[HSE06@PBE] GaAlAs2 (space group P3m1): calculated band gap = 1.6 eV
[PBE] EuAg5 (space group P6/mmm, #191), (0001) plane strained biaxially by +1% (remark: doubtful): density of states within about 0.2 eV of the Fermi level = 0.878 states/eV per atom, spin polarisation near the Fermi level = 53.24 %
[PBE] Li2AsTaO6 (space group R3, #146): lowest optical phonon at the zone centre (negative if imaginary) = 118.9 cm⁻¹
[PBEsol] PdNi3Si4 (space group Pm, #6), under uniaxial strain of +2.4% in the [001] direction, other dimensions fixed: mean distance to the nearest neighbour = 2.313 Å, shortest distance from Pd to its first shell of neighbours = 2.370 Å, longest distance from Pd to its first shell of neighbours = 2.795 Å
[PBEsol] TaVO5 (space group Cmmm, #65), under 4.5 GPa: volume = 17 Å³/atom; vs observed: TaVO5 (Pnma) at ambient pressure: volume = 16.19 Å³/atom (diffraction)
[PBE] LiBiO2 (space group R-3m, #166): mean electron effective mass = 0.39 m_e
[SevenNet-l3i5 (machine-learned potential)] In2GaAs3 (space group Imm2, #44) (remark: without LO-TO splitting): highest zone-center phonon frequency = 221 cm-1
[PBEsol] CdZn2SSe2 (space group Cm, #8), under uniaxial strain of +1% in the [100] direction, other dimensions fixed: energy relative to the unstrained cell = 0.734 meV/atom, uniaxial stress, positive in tension = 0.988 GPa
[PET-OMat-S (machine-learned potential)] Ag5Pb2O6 (space group P-31m, #162), -3.6% [0001] uniaxial strain: volume = 16 Å³/atom; vs observed: unstrained Ag5Pb2O6 (P-31m): volume = 15.13 Å³/atom (diffraction)
[PBEsol] Au2Sn (space group P63/mmc, #194): volume = 20 Å³/atom
[PET-OMat-S (machine-learned potential)] TaIrCo2 (space group P4/mmm, #123): bulk modulus = 257 GPa
[PET-OMAD-S (machine-learned potential)] CuMg4As3 (space group P-6m2, #187): volume = 21 Å³/atom